{"compound": "monoclinic CrMoW₂N₄", "space_group": "#8", "system": "V_{W}[0] (site 2 of 2), 24-atom cell", "method": "r2SCAN meta-GGA", "density of states within about 0.4 eV of the Fermi energy [states/eV per atom]": 0.307, "degree of spin polarisation around EF [%]": 31.12, "highest spin moment of any atom [Bohr magnetons]": 2.151}
{"compound": "θ-TaN", "space_group": "#187", "system": "Bi_{Ta}, 1 in 18", "method": "SevenNet-0 (machine-learned potential)", "substitution energy [eV]": 5.87}
{"compound": "rhombohedral ordered Sn₀.₅Ge₀.₂₅Si₀.₂₅", "space_group": "#160", "method": "HSEsol", "calculated bandgap [eV]": 0.48}
{"compound": "trigonal WSSe", "space_group": "#164", "system": "V_{W}[0], 24-atom cell", "method": "PBE+D3(BJ)", "mean outward displacement of first-shell atoms from the defect site [angstrom]": -0.028, "maximum host-atom displacement Δr_max [angstrom]": 0.123}
{"compound": "orthorhombic NbTiSi₄", "space_group": "#38", "system": "Nb_{Si}[0] (site 4 of 4), 30-atom cell, from the pure elements", "method": "DFT (PBEsol)", "defect formation enthalpy ΔHf [eV]": 1.50}
{"compound": "β-Si₃N₄", "method": "DFT (PBE)", "calculated widest gap in the density of states around EF [eV]": 4.249, "calculated E_gap (HOMO-LUMO) [eV]": 4.249, "experimental value": "Si3N4 (amorphous): band gap 5.0 eV (stoichiometric)"}
{"compound": "AlInGa2Zn2O8", "space_group": "C2/m", "method": "DFT (PBEsol)", "CBM effective mass [m_e]": 0.24}
{"compound": "cubic In", "space_group": "#229", "system": "Pb_{In}, 1 in 32", "method": "DFT (PBE)", "remark": "doubtful", "density of states within about 0.4 eV of the Fermi energy [states/eV per atom]": 0.570}
{"compound": "ZnSe", "space_group": "Fm-3m", "method": "r2SCAN meta-GGA", "cell volume per atom [A^3/atom]": 18.8, "experimental value": "ZnSe (F-43m): volume 22.76 Å³/atom (diffraction)"}
{"compound": "orthorhombic VNb₂ScB₄(010) surface", "space_group": "#38", "system": "5.0 Å film", "method": "r2SCAN meta-GGA", "density of states within about 0.2 eV of the Fermi energy [states/eV per atom]": 0.732}
{"compound": "FeOCl-type TiNBr", "system": "V_{Br}[0], 24-atom cell", "method": "vdW-DF-cx", "calculated widest gap in the density of states around EF [eV]": 0.594, "calculated E_gap (HOMO-LUMO) [eV]": 0.000}
{"compound": "tetragonal ordered Sc₀.₅Ga₀.₅N", "space_group": "#123", "method": "r2SCAN meta-GGA", "cell volume per atom [A^3/atom]": 10.5}